1. La2Pd5Ge2 in P4/mmm, neutral palladium-site vacancy (14-fold site), 36-atom cell: r2SCAN+SOC N(E) within ~0.4 eV of EF 0.484 states/eV per atom
2. Ba2In2O5 in C2/m, potassium atom occupying a barium lattice site, 12.5% K: HISS calculated largest gap near EF 3.116 eV, calculated energy gap between occupied and unoccupied states 3.116 eV, total spin magnetic moment of the cell 1 μB, largest local spin magnetic moment μ_spin 0.676 μB [lab value: Ba2In2O5 (Ima2): optical gap = 2.94 eV (at an unstated temperature, by diffuse reflectance spectroscopy, on a polycrystal)]